DFT results

* Sr3InFeO6 [R-3c]: PBE+U largest local spin magnetic moment μ_spin 4.250 μB
* tetragonal NaSb2NbO6 [No. 99], under 4 GPa: rev-vdW-DF2 electron effective mass m* 0.54 m₀
* shandite-type Rh3Pb2Se2: MACE-MPA-0 (machine-learned potential) atomic volume 21 Å^3/atom
* tetragonal RhCoAl2 [No. 123], +1.5% [100] uniaxial strain: SCAN computed energy gap 0.0 eV
* BCT-ZnO: HSE06@PBE computed energy gap 2.7 eV [expt.: ZnO (phase not stated): band gap 3.44 eV (2 K)]
* monoclinic NaFeO2 [No. 12], -1% [001] uniaxial strain: PET-OMat-S (machine-learned potential) (remark: doubtful) strain energy per atom 0.625 meV atom⁻¹, uniaxial tensile stress (negative in compression) -1.795 GPa
* tetragonal SrRuO3 [No. 140], -1% isotropic strain within the (001) plane: MACE-MPA-0 (machine-learned potential) atomic volume 12 Å^3/atom [expt.: unstrained SrRuO3 (Pnma): volume 12.08 Å³/atom (diffraction)]
* hexagonal Mn3Ga [No. 194]: r2SCAN (remark: not the ground state) magnetic moment per atom 2.2 μB/atom [expt.: saturation moment per atom 0.015 μB (Ni3Sn type (D0_19), 0 K, from saturation magnetization)]
* orthorhombic Al4P2AsSb [No. 25], under 1.5 GPa: PBE+D3 atomic volume 23 Å^3/atom
* tetragonal Ca2InTaO6 [No. 123]: HSE06@PBE computed direct band gap 4.634 eV
* tetragonal Ba2RuNbO6 [No. 123], +2.4% isotropic strain within the (110) plane: r2SCAN (remark: doubtful) near-EF spin polarization -67.49 %, largest local spin magnetic moment μ_spin 0.932 μB
* monoclinic MoSeTe [No. 6], -0.8% isotropic strain within the (001) plane: rev-vdW-DF2 longest Se–neighbour distance in the first coordination sphere 2.560 angstrom, strain component in the direction normal to (001) 0.403 %
* tetragonal ZrVF6 [No. 139]: PBEsol magnetic moment per atom 0.0 μB/atom
* orthorhombic W2Nb3 [No. 69]: r2SCAN computed energy gap 0.0 eV
* orthorhombic HfTi2VO8 [No. 65], -0.8% isotropic strain within the (010) plane: LDA lattice constant a 6.432 angstrom, length of lattice vector b 6.522 angstrom, lattice parameter c 5.884 angstrom, D_calc 6.097 g/cm3, ⟨dNN⟩ 1.919 angstrom, shortest bond length from V to its first coordination sphere 1.870 angstrom
* tetragonal NbFeZn2 [No. 123]: WC density of electronic states g(E) within roughly 0.2 eV on either side of the Fermi level 0.546 states/eV per atom, ⟨vF⟩ 4.148 10⁵ m/s, near-EF spin polarization -15.24 %, largest local spin magnetic moment μ_spin 2.427 μB
* hexagonal Pd8In3Sn [No. 187], under 12 GPa: AM05 density of electronic states g(E) within roughly 0.4 eV on either side of the Fermi level 0.357 states/eV per atom
* hexagonal La2O3 [P-3m1], -1% uniaxial strain along [1-100]: PBE (remark: doubtful) hole conductivity effective mass (directional harmonic mean) 1.826 m₀
* tetragonal KLiZrN2 [No. 115]: PET-OMat-S (machine-learned potential) elastic constant C44 7.11 GPa, VRH Poisson's ratio 0.314
* rhombohedral InGaO3 [No. 155], +1.5% isotropic strain within the (10-10) plane: PET-OMAD-S (machine-learned potential) atomic volume 11 Å^3/atom [expt.: unstrained InGaO3 (P63/mmc): volume 11.42 Å³/atom (diffraction)]
* antiferrodistortive SrTiO3: PBE computed energy gap 1.9 eV [expt.: band gap 3.26 eV (perovskite, single crystal, 3 K, optical absorption)]
* 3C-SiC [No. 216], +2.4% [001] uniaxial strain: GFN1-xTB (tight binding) atomic volume 11 Å^3/atom [expt.: unstrained SiC (F-43m): volume 10.35 Å³/atom (diffraction)]
* fcc Mo: MS2 atomic volume 16 Å^3/atom [expt.: Mo (Im-3m): volume 15.58 Å³/atom (diffraction)]
* CoNiGe2 [Pmc21]: PBEsol atomic volume 13 Å^3/atom
* CuCl2, sheet, +1.5% uniaxial strain in its plane, at right angles to a shortest lattice vector: r2SCAN largest local spin magnetic moment μ_spin 0.544 μB
* cubic LiInAuSn [No. 216]: r2SCAN (remark: doubtful) ⟨vF⟩ 9.245 10⁵ m/s
* tetragonal CrTi3MoN5 [No. 107], fixed CrTi3ZrN5 cell: AM05 density of electronic states g(E) within roughly 0.2 eV on either side of the Fermi level 0.470 states/eV per atom, near-EF spin polarization -3.90 %, largest local spin magnetic moment μ_spin 2.365 μB
* tetragonal Ti2CoAl3 [No. 99], under 5 GPa: PET-MAD-S 1.6 (machine-learned potential) atomic volume 14 Å^3/atom
* InGaN2 [R-3m]: PBEsol (remark: doubtful: it includes the strain energy of another functional's geometry) formation enthalpy 0.0 eV atom⁻¹
* monoclinic CdZn2O3 [No. 8]: PBE+D2 (remark: doubtful: it includes the strain energy of another functional's geometry) formation enthalpy -1.3 eV atom⁻¹
* cubic PdSi [No. 225]: PBE formation enthalpy -0.1 eV atom⁻¹ [expt.: PdSi (Pnma): formation enthalpy -57.8 kJ/mol]
* HfZrVSe6, sheet, biaxial in-plane strain ε = +2%: HSE06 magnetic moment per atom 0.2 μB/atom